Crystal & Symmetry & Case & Theory & Remark & Result & expt. \\
\hline
AgZnGaS3 & P1 & - & PBEsol & doubtful: it relaxed to a cell whose proportions differ from the given one's by over 8% & volume 20.6 Å³ per atom & - \\
Zr4GaC2P & P-6m2 & Hf_Zr (site 2 of 2), 25% Hf doping & LDA & - & density of states within about 0.4 eV of the Fermi level 0.408 states/eV per atom & - \\
CeCu2In & Fm-3m & (110) surface, 9.4 Å film & PBEsol & - & mean distance to the nearest neighbour 2.781 Å; distance between the film's outermost nuclei 7.362 Å; shortest distance between two atoms 2.759 Å & - \\
NbPt2Pd6 & C2/m & (001) surface, 11.8 Å film & HSE12s & - & work function 4.97 eV & - \\
InGaSTe & P-6m2 & neutral O interstitial, 32-atom cell & r2SCAN+D3(BJ) & - & largest shift of a host atom 0.662 Å & - \\
CoGa2Al6(010) surface & Immm & 11.9 Å thick layer & r2SCAN & - & work function 4.24 eV & - \\
ScAlN2 & Pmm2 & v_N^{0} (site 6 of 6), 48-atom simulation cell & PBEsol & doubtful & net spin moment of the cell 0.000 μB; largest spin moment on one atom 0.000 μB & - \\
Tl2PdBr4 & P4/mmm & - & LDA & - & computed gap between filled and empty levels 0.552 eV & - \\
Cd2Mn3O8 & C2/m & - & r2SCAN & not the ground state & lattice constant a 10.80 Å; lattice constant b 5.797 Å; lattice constant c 4.927 Å & a = 10.8, b = 5.8, c = 4.93 Å (powder X-ray diffraction, on the paper's own axes) \\
MgScGa & P63/mmc & Ga_Sc^{0}, 36-atom simulation cell & r2SCAN & - & density of states within about 0.4 eV of the Fermi level 0.361 states/eV per atom & - \\
AuInSn(110) surface & F-43m & 11.7 Å thick layer & LDA & - & surface energy 0.82 J/m² & - \\
Zn7Al(100) surface & I4/mmm & 5.8 Å thick layer & r2SCAN & - & surface energy 1.03 J/m² & - \\